compound & symmetry & case & experiment & theory & remark & result \\
\hline
ferroelectric LiTaO3 & R3c & - & band gap = 4.7 eV & r²SCAN0 & - & theoretical E_gap 6.6 eV \\
CeIn3 & Pm-3m & - & ordered moment = 0.5 μB (for Ce) & hybrid DFT (HSE06) & - & spin moment per Ce atom 1.02 μ_B \\
sillenite Bi12GeO20 & - & on the r2SCAN structure & refractive index = 2.548 (single crystal, at 632.8 nm) & DFT-PBEsol & on the structure from r²SCAN, of the electrons alone, at long wavelengths & index of refraction 2.51; n_max − n_min 0.000 \\
enargite-type copper thiophosphate & - & - & - & OFR2 & - & formation energy per atom -0.3 eV atom⁻¹ \\
mullite-type BiMn2O5 & - & - & - & DFT (r2SCAN) & - & polycrystalline shear modulus G 74.8 GPa; isotropic Young's modulus 192 GPa; ν (polycrystalline) 0.285; elastic stiffness coefficient c11 166 GPa; elastic stiffness coefficient c12 109 GPa; elastic stiffness coefficient c13 89.0 GPa \\
orthorhombic Na2 S6 Sn2 Zn1 & Fdd2, No. 43 & - & a = 12.951, b = 23.58, c = 7.285 Å (293 K, diffraction, on the paper's own axes) & BEEF-vdW & - & a 13.201 Å; unit cell dimension b 24.127 Å; length of lattice vector c 7.410 Å \\
monoclinic Cd1 Ge2 Na2 Se6 & Cc, No. 9 & - & volume = 27.11 Å³/atom (296 K, diffraction) & MS2 & - & cell volume per atom 28 Å^3/atom \\
Bi2ZnB2O7 & Pba2 & - & - & SCAN & - & incompressibility 107 GPa \\
chalcopyrite magnesium silicon phosphide & I-42d, No. 122 & - & volume = 20.65 Å³/atom (diffraction) & B3LYP & - & cell volume per atom 21 Å^3/atom \\
zircon-type lutetium orthovanadate & I41/amd, No. 141 & - & highest zone-centre phonon = 899 cm⁻¹ (Raman) & HSE06+D3 & without LO-TO splitting & top zone-centre optical mode 963 cm^-1 \\
body-centered cubic molybdenum & - & - & C44 = 109.2 GPa (bcc, 298 K) & LAK & - & elastic stiffness coefficient c33 459 GPa; elastic stiffness coefficient c44 98.2 GPa; elastic stiffness coefficient c66 98.2 GPa \\
orthorhombic barium manganese fluoride (BaMnF4) & Cmc21, No. 36 & - & - & vdW-DF2, Reuss's bound, as under hydrostatic pressure & - & incompressibility 49 GPa \\